DFT results

PBE0@PBE run on ordered Sn0.5Si0.5O2 (P21, monoclinic), under biaxial strain of -0.5% in the (010) plane finished: calculated smallest valence-to-conduction band gap at the same k-point = 5.142 eV
HSE06@PBE run on ordered Sn0.25Si0.75O2 (P-4m2, tetragonal) finished: calculated band gap E_g = 5.54 eV
DFT-PBE run on CdZnSSe (P3m1, trigonal), at 4 GPa finished: calculated smallest valence-to-conduction band gap at the same k-point = 0.772 eV [experiment: Cd0.5Zn0.5S0.5Se0.5 (wurtzite, P63mc): band gap 2.45 eV (film, 300 K, optical transmission)]
WC run on LiAg2Sb (Fm-3m) finished: wavenumber of the lowest-lying optical phonon at the Brillouin zone centre (negative if imaginary) = 81.10 1/cm
optB88-vdW run on tsumoite (BiTe) finished: calculated band gap E_g = 0.00 eV
DFT-PBEsol run on MnFeIn4O8 (F-43m, cubic) (remark: not the ground state; doubtful) finished: N(E) within ~0.4 eV of E_F = 0.233 states/eV per atom, spin polarisation near the Fermi level = -90.30 %
DFT-r2SCAN run on CsScNb2O7 (P4/mmm) finished: electron band mass = 0.51 m₀
MACE-MPA-0 (machine-learned potential) run on Si6C5Ge (P3m1, trigonal) (remark: doubtful: it includes the strain energy of another functional's geometry) finished: formation energy from the elements = -0.07 eV atom⁻¹
vdW-DF run on Ti2TaNi2PdGe3 (Amm2, orthorhombic), under biaxial strain of -1.5% in the (001) plane finished: strain energy = 5.300 meV/atom, avg. in-plane stress (+ = tension) = -3.763 GPa
AM05 run on theta-Al2O3 (C2/m), +1.5% shear strain between [010] and [100] finished: electron band mass = 0.38 m₀
DFT-PBE run on HfTa2TiSi4 (Pmmm, orthorhombic) (remark: doubtful: it includes the strain energy of another functional's geometry) finished: formation energy from the elements = -0.34 eV atom⁻¹
PBE+D3(BJ) run on ordered Sb2S1.5Te1.5 (C2/m, monoclinic), under biaxial strain of -1% in the (001) plane finished: strain energy = 1.151 meV/atom, avg. in-plane stress (+ = tension) = -0.667 GPa